With DFT-r2SCAN, we obtain for antimonselite (antimony(III) selenide) a bulk modulus B0 of 19 GPa. In the lab, it shows a bulk modulus of 32.7 GPa (powder, pressure-volume equation of state).
Calculations on sodium cadmium sulfate in C2/c with r2SCAN+rVV10 yield a bulk modulus B0 of 54 GPa.
Calculations on KGd(CO3)2 in Pmc21 with DFT-r2SCAN yield a bulk modulus B0 of 61 GPa.
With DFT-r2SCAN, we obtain for Fe5Al6 in I4/mmm a bulk modulus B0 of 123 GPa.
Calculations on TcFe3Al2 in Cmmm with DFT-r2SCAN yield a bulk modulus B0 of 153 GPa.
With DFT-PBEsol, we obtain for ScVB4 in P6/mmm a bulk modulus B0 of 245 GPa.
Calculations on Sb2AsTe in R-3m with r2SCAN+rVV10 yield a bulk modulus B0 of 66 GPa.
Calculations on pyrochlore Y2Mo2O7 with DFT-r2SCAN yield a bulk modulus B0 of 200 GPa.
With DFT-r2SCAN, we obtain for ordered Ba0.25Sr0.75O in Pm-3m a bulk modulus B0 of 88 GPa.
With DFT-r2SCAN, we obtain for Zn2TiON2 in Cmc21 a bulk modulus B0 of 131 GPa.
With DFT-r2SCAN, we obtain for Nb4GeC3 in P63/mmc a bulk modulus B0 of 238 GPa.
With DFT-r2SCAN, we obtain for NdGaTe2 in P21/m a bulk modulus B0 of 50 GPa.
With DFT-r2SCAN, we obtain for ZrMn3Pd12 in P4/mmm a bulk modulus B0 of 166 GPa.
With r2SCAN+rVV10, we obtain for Pb2ZrSe4 in Pbam a bulk modulus B0 of 35 GPa.
Calculations on LiIrO4 in P21/c with DFT-r2SCAN yield a bulk modulus B0 of 89 GPa.
With DFT-PBEsol, we obtain for Sc3Mg4Al in P4mm a bulk modulus B0 of 51 GPa.